With MS2, we obtain for ZrW3O8 in P1 (remark: doubtful: it includes the strain energy of another functional's geometry) an energy of formation of -2.08 eV/atom. Calculations on KSn2NF2 in P-6m2 (at 2 GPa) with rev-vdW-DF2 yield a computed band gap of 0.65 eV. Calculations on YCrO3 in Pnma (-1.5% biaxial strain in the (001) plane) with PET-OMat-S (machine-learned potential) (remark: not the ground state) yield an energy relative to the unstrained cell of 5.205 meV/atom and a mean in-plane stress, positive in tension of -4.974 GPa. With PBE, we obtain for LaInSb in I41md (at 2 GPa) a lattice constant a of 4.299 Å, a lattice constant c of 19.70 Å, a density of 6.852 g/cm³, a mean distance to the nearest neighbour of 3.022 Å, a shortest distance from In to its first shell of neighbours of 2.883 Å and a longest distance from In to its first shell of neighbours of 3.003 Å. With PET-OMAD-S (machine-learned potential), we obtain for NaBiS2 in R-3m (remark: without LO-TO splitting) a top optical phonon of 258 cm-1. Calculations on a two-dimensional crystal of InGe2SbS5 (+1.2% biaxial strain in its plane) with PBE (remark: doubtful) yield a hole mass (harmonic mean over directions) of 0.422 m_e. With PBE, we obtain for ZrW2Mo in P2/m (at 10 GPa) a lattice constant a of 2.795 Å, a lattice constant b of 4.530 Å, a lattice constant c of 5.271 Å, a density of 14.05 g/cm³, a mean distance to the nearest neighbour of 2.730 Å and a shortest distance from Zr to its first shell of neighbours of 2.745 Å. With PBEsol, we obtain for BaSrTi2O6 in Amm2 (remark: doubtful) a hole mass (harmonic mean over directions) of 1.240 m_e. With PBEsol, we obtain for Cr3SiP in P-421m a density of states within about 0.2 eV of the Fermi level of 0.629 states/eV per atom, a spin polarisation near the Fermi level of 46.27 % and a largest spin moment on one atom of 1.313 μB. With PBE, we obtain for Os2InZn4Ga in R-3m a density of 11.22 g/cm³, a mean distance to the nearest neighbour of 2.643 Å, a lattice constant a of 4.420 Å, a lattice constant c of 21.68 Å and a mean distance from the In site to its 8 nearest neighbours of 2.762 Å. Calculations on ZnTe in F-43m with PET-MAD-S 1.6 (machine-learned potential) yield a shear modulus (Hill average) of 23.99 GPa, a Young's modulus (Hill average) of 61.54 GPa, an elastic constant C11 of 67.84 GPa, an elastic constant C12 of 36.79 GPa, an elastic constant C44 of 32.13 GPa and a Poisson's ratio (Hill average) of 0.282. Experimentally, it has a shear modulus of 23.4 GPa, a Young's modulus of 64 GPa (zincblende, isotropic polycrystal average), a C11 of 71.34 GPa (cubic, single crystal, 298 K, constant E), a C12 of 40.78 GPa (cubic, single crystal, 298 K, constant E), a C44 of 30.8 GPa (cubic) and a Poisson's ratio of 0.3. With PBE, we obtain for C15 ZrV2 a lattice constant a of 7.357 Å, a density of 6.443 g/cm³ and a mean distance to the nearest neighbour of 2.751 Å. When ZrV2 (Fd-3m) is measured, a = 7.448 Å (MgCu2 type (C15)) and the density is 6.4 g/cm³. Calculations on MnCoPt3Ni3 in P-4m2 (-1.5% biaxial strain in the (001) plane) with WC yield a density of states within about 0.2 eV of the Fermi level of 1.304 states/eV per atom, a spin polarisation near the Fermi level of -49.96 % and a largest spin moment on one atom of 3.005 μB. With MACE-MPA-0 (machine-learned potential), we obtain for MnHg2Ga2 in Fmmm (-2.4% biaxial strain in the (001) plane) (remark: not the ground state) a volume of 21.0 Å³/atom. With LAK, we obtain for VNiGeSi in Pmn21 a density of states within about 0.2 eV of the Fermi level of 0.302 states/eV per atom, a spin polarisation near the Fermi level of -34.35 % and a largest spin moment on one atom of 0.994 μB. With PBEsol, we obtain for MnFe2Ni9 in P-3m1 (+1.5% biaxial strain in the (0001) plane) a density of states within about 0.4 eV of the Fermi level of 0.846 states/eV per atom, a spin polarisation near the Fermi level of -37.12 %, a largest spin moment on one atom of 3.221 μB, an energy relative to the unstrained cell of 6.606 meV/atom and a mean in-plane stress, positive in tension of 6.324 GPa. Calculations on Gd3WB6Si in Cmcm with PBE+U yield a largest spin moment on one atom of 6.940 μB. With SCAN, we obtain for SrPt2As2 in P4/nmm a density of states within about 0.2 eV of the Fermi level of 0.588 states/eV per atom. With PET-OMat-S (machine-learned potential), we obtain for VMn3O8 in C2/m a lowest optical phonon at the zone centre (negative if imaginary) of 108.3 cm⁻¹. Calculations on Cd2Zn2S3Se in P3m1 with r2SCAN (remark: doubtful: it includes the strain energy of another functional's geometry) yield an energy of formation of -0.83 eV/atom. Calculations on a sheet of SnSSe with PET-OMat-S (machine-learned potential) yield a mean in-plane Young's modulus of the sheet of 56.74 N/m. Calculations on SrMgH4 in Cmc21 (at 6 GPa) with PBE yield a longest distance from Sr to its first shell of neighbours of 2.631 Å and a change in volume of -12.48 %. With GFN1-xTB (tight binding), we obtain for GeSi5C6 in P3m1 a mean electron mass of 0.66 m_e. With LDA, we obtain for Ta2O5 in Pmmn a volume of 13.3 Å³/atom. Experimentally, Ta2O5 (Pmmm) has a volume of 12.73 Å³/atom (diffraction). With HSE06@PBE, we obtain for Li2SbNbS6 in R3 a computed band gap of 0.70 eV. Calculations on AgYO2 in P63/mmc (-1.5% biaxial strain in the (11-20) plane, other dimensions held) with HSE06@PBE yield a computed band gap of 4.07 eV. Calculations on theta-Al2O3 in C2/m (-3% biaxial strain in the (001) plane) with PBEsol yield a computed band gap of 4.82 eV. Experiment gives unstrained Al2O3 (θ, C2/m) a band gap of 7.4 eV. Calculations on HfZr3N4 in C2/m (+2.4% uniaxial strain along [010]) with PBEsol yield a volume of 11.8 Å³/atom. With PBE+SOC, we obtain for a two-dimensional crystal of MoReS4 (+0.5% uniaxial strain in its plane, at right angles to a shortest lattice vector) a work function of 4.54 eV. Calculations on LiMg6InO8 in P4/mmm (+0.75% biaxial strain in the (110) plane) with PBE yield a mean electron mass of 0.37 m_e. With r2SCAN, we obtain for a two-dimensional crystal of VSnS4 (-2% biaxial strain in its plane) a net moment of 0.16 μB/atom. With LDA+SOC, we obtain for bcc W a density of states within about 0.2 eV of the Fermi level of 0.446 states/eV per atom and a mean Fermi velocity of 7.967 10⁵ m/s.